{"formula": "Al2AsSb", "sg": "R3m", "xc": "PET-MAD-S 1.6 (machine-learned potential)", "remark": "without LO-TO splitting", "maximum zone-center phonon frequency (no LO-TO splitting) [cm^-1]": 351}
{"formula": "Ag2ClI", "sg": "P3m1", "xc": "PBEsol", "conduction-band effective mass [m0]": 0.21}
{"formula": "spinel HgCr₂S₄", "case": "uniaxial strain ∥ [001]: +0.5%", "xc": "CHGNet 0.3.0 (machine-learned potential)", "atomic volume [Å³/atom]": 19.7}
{"formula": "WSSe", "case": "freestanding sheet", "xc": "PBEsol", "formation energy [eV per atom]": -0.73}
{"formula": "orthorhombic WMoO₆", "sg": "Pmm2", "case": "biaxially strained by -1% in the (010) plane", "xc": "HSE06@PBE", "calculated smallest valence-to-conduction band gap at the same k-point [eV]": 2.170}
{"formula": "hexagonal Fe₂PBi", "sg": "P6̄m2", "xc": "PBE", "average DOS within approximately ±0.2 eV of the Fermi level [states/eV per atom]": 1.230, "avg. Fermi velocity v_F [10⁵ m/s]": 2.012, "spin polarization near the Fermi level [%]": -67.14, "maximum local spin moment [μB]": 1.151}
{"formula": "tetragonal CdSnO₂", "sg": "P4mm", "xc": "LDA", "atomic volume [Å³/atom]": 16.2}
{"formula": "1T-TiSSe", "xc": "LDA", "average DOS within approximately ±0.2 eV of the Fermi level [states/eV per atom]": 0.245, "avg. Fermi velocity v_F [10⁵ m/s]": 3.546}
{"formula": "rhombohedral NaAlO₂", "sg": "R3m", "case": "at 4.5 GPa", "xc": "PET-OMat-S (machine-learned potential)", "atomic volume [Å³/atom]": 10.3}
{"formula": "monoclinic TiNbWN₃", "sg": "Pm", "xc": "r2SCAN", "mean Nb-site bond distance (CN = 6) [angstrom]": 2.200}
{"formula": "TiF2Br2", "sg": "Cmmm", "case": "+1.6% biaxial strain in the (010) plane", "xc": "PBE+D3(BJ)", "remark": "without LO-TO splitting", "maximum zone-center phonon frequency (no LO-TO splitting) [cm^-1]": 397}
{"formula": "tetragonal TaAs", "sg": "I4₁md", "case": "biaxially strained by +1.6% in the (001) plane", "xc": "PBEsol", "remark": "without LO-TO splitting", "maximum zone-center phonon frequency (no LO-TO splitting) [cm^-1]": 255, "experiment": "unstrained TaAs (non-centrosymmetric body-centred tetragonal, I41md): highest zone-centre phonon 260.9 cm⁻¹ (single crystal, 300 K, polarized Raman scattering)"}
{"formula": "trigonal ZrNbS₃Te", "sg": "P3m1", "xc": "SCAN", "calculated E_g [eV]": 0.00}
{"formula": "orthorhombic Mg₂ZrO₄", "sg": "Imma", "case": "+3% [010] uniaxial strain, lateral dimensions fixed", "xc": "PBEsol", "remark": "doubtful", "hole effective mass (harmonic mean over directions) [m0]": 1.329}
{"formula": "Al4TeSeS2", "sg": "P3m1", "case": "+3% uniaxial strain along [11-20], other dimensions held", "xc": "LDA", "hole effective mass (harmonic mean over directions) [m0]": 0.303}
{"formula": "hexagonal FeTe", "sg": "P63/mmc", "xc": "PBE", "average DOS within approximately ±0.2 eV of the Fermi level [states/eV per atom]": 1.001, "avg. Fermi velocity v_F [10⁵ m/s]": 2.686, "spin polarization near the Fermi level [%]": -34.32, "maximum local spin moment [μB]": 1.929, "experiment": "FeTe (P4/nmm): ordered moment 2 μB (for Fe, approximate, slightly off-stoichiometric)"}
{"formula": "rhombohedral CdFe₂TiO₆", "sg": "R3", "xc": "PBE+U", "atomic volume [Å³/atom]": 11.2}
{"formula": "rock-salt CdS", "xc": "PBE", "atomic volume [Å³/atom]": 20.6, "experiment": "CdS (F-43m): volume 24.81 Å³/atom (diffraction)"}
{"formula": "tetragonal Sr₂IrO₄", "sg": "I4/mmm", "case": "at 4.5 GPa", "xc": "LDA", "average DOS within approximately ±0.2 eV of the Fermi level [states/eV per atom]": 0.525}
{"formula": "monoclinic SnSi₄Ge₅", "sg": "Cm", "case": "biaxially strained by +3.6% in the (010) plane", "xc": "PET-OMat-S (machine-learned potential)", "total energy per atom referenced to zero strain [meV per atom]": 25.95, "mean in-plane stress (negative in compression) [GPa]": 4.654}
{"formula": "orthorhombic Na₂ZnSe₂", "sg": "Ibam", "xc": "LDA", "calculated smallest valence-to-conduction band gap at the same k-point [eV]": 1.697, "experiment": "band gap 2.9 eV (powder, diffuse reflectance)"}
{"formula": "orthorhombic RuPd₂Pt₃Si₃", "sg": "Amm2", "xc": "revTPSS", "average DOS within approximately ±0.2 eV of the Fermi level [states/eV per atom]": 0.448}
{"formula": "cubic GeSi₇", "sg": "P4̄3m", "case": "biaxially strained by -1.2% in the (001) plane", "xc": "PET-MAD-S 1.6 (machine-learned potential)", "lowest zone-center optical phonon frequency (negative if imaginary) [cm^-1]": 134.5}
{"formula": "TiSiC2", "sg": "P63mc", "xc": "PBE", "VRH shear modulus G [GPa]": 75.77, "VRH Young's modulus [GPa]": 199.2, "C11 [GPa]": 331.3, "C12 [GPa]": 108.5, "C13 [GPa]": 93.68}
{"formula": "InSe", "case": "sheet", "xc": "PBEsol", "E_vac − E_CBM [eV]": 4.32}
{"formula": "tetragonal ZrNbC₂", "sg": "P4/mmm", "xc": "PET-OMAD-S (machine-learned potential)", "C44 [GPa]": 123.1, "ν_VRH": 0.242, "speed of sound (longitudinal, polycrystalline) [km/s]": 7.867, "polycrystalline transverse sound velocity [km/s]": 4.588, "Debye temperature derived from elastic moduli [K]": 665.7}
{"formula": "SnSi5C3Ge3", "sg": "P3m1", "case": "+1% uniaxial strain along [0001], other dimensions held", "xc": "GFN1-xTB (tight binding)", "average DOS within approximately ±0.4 eV of the Fermi level [states/eV per atom]": 0.107, "total energy per atom referenced to zero strain [meV per atom]": 1.189, "applied uniaxial stress (σ > 0 for tension) [GPa]": 2.146}
{"formula": "orthorhombic TiNiSi₄", "sg": "Amm2", "case": "at 7.5 GPa", "xc": "PBEsol", "atomic volume [Å³/atom]": 12.4}
{"formula": "hexagonal InGaS₂", "sg": "P6₃mc", "xc": "SevenNet-l3i5+D3(BJ) (machine-learned potential)", "bulk elastic modulus [GPa]": 38}
{"formula": "trigonal ZrTaTe₄", "sg": "P3̄m1", "case": "uniaxial strain ∥ [112̄0]: -0.75%", "xc": "r2SCAN+rVV10", "average DOS within approximately ±0.2 eV of the Fermi level [states/eV per atom]": 0.512}
{"formula": "tetragonal V₂CN", "sg": "P4/mmm", "case": "biaxially strained by -0.8% in the (110) plane", "xc": "GFN1-xTB (tight binding)", "total energy per atom referenced to zero strain [meV per atom]": 1.031, "mean in-plane stress (negative in compression) [GPa]": -3.414}
{"formula": "LaY5O9", "sg": "Cm", "case": "+0.8% biaxial strain in the (001) plane", "xc": "PBE", "longest La–neighbour distance in the first coordination sphere [angstrom]": 2.838, "relative change in the (001) interplanar spacing [%]": -0.494}